Computed values

Experiment gives ScN (Fm-3m) a volume of 10.94 Å³/atom (diffraction). With DFT-LDA, we obtain for zinc-blende scandium nitride a volume of 13.9 A^3/atom.
Calculations on the (0001) face of Co3 Ta1 in R-3m, no. 166 (10.3 Å film) with PET-OMat-S (machine-learned potential) yield a specific surface energy of 2.38 J/m2.
Measurements on Cu1 Mn1 Sb1 (cubic half-Heusler, F-43m) find an ordered moment of 3.9 μB (for Mn). Calculations on Cu1 Mn1 Sb1 in I-4m2, no. 119 with DFT-LDA yield a DOS near EF (about ±0.4 eV) of 0.358 states/eV per atom and a largest on-site spin moment of 4.222 μB.
Calculations on a neutral missing Si atom in silica in I4/mcm, no. 140 (24-atom cell, Si-rich) with DFT-LDA (remark: doubtful: it includes the strain energy of another functional's geometry) yield an E_form of 14.27 eV.
Experiment gives LaOI (P4/nmm) a band gap of 4.82 eV (powder, diffuse reflectance). With PBE+D3(BJ), we obtain for lanthanum oxyiodide in P4/nmm, no. 129 a calculated Eg^dir of 3.253 eV.
With DFT (PBE), we obtain for Cu4 Sc1 Y3 in Im-3m, no. 229 a mass density of 5.820 g/cm³, an average nearest-neighbor distance ⟨dNN⟩ of 2.971 angstrom, a unit cell dimension a of 6.861 angstrom, an average distance between Y and its 8 nearest neighbours of 2.971 angstrom and an average distance between Sc and its 8 nearest neighbours of 2.971 angstrom.
Calculations on cubic sodium selenoantimonate in I-43m, no. 217 with DFT (PBE) yield a birefringence (ne − no) of 0.000.
Calculations on a neutral missing Ti atom in N2 Ti1 Zr1 in R-3m, no. 166 (32-atom cell, from the pure elements) with optB88-vdW (remark: doubtful: it includes the strain energy of another functional's geometry) yield an E_form of 3.59 eV.
Calculations on Ag1 Hf1 Rb1 Te3 in P21/m, no. 11 with PET-OMat-S (machine-learned potential) yield an enthalpy of formation of -0.78 eV per atom.
With DFT (PBEsol), we obtain for the (11-20) face of In2 N1 P1 in P3m1, no. 156 (3.8 Å film) a specific surface energy of 0.47 J/m2.
Calculations on Ge1 Se1 Sn1 Te1 in Cm, no. 8 with PW91 (remark: doubtful: the gap is so narrow that the bands may be inverted) yield a conduction-band effective mass of 0.19 m_e.
With PBE+D4, we obtain for the (11-20) face of Li4 S1 Se1 in R-3m, no. 166 (4.2 Å film) an EA of 2.00 eV.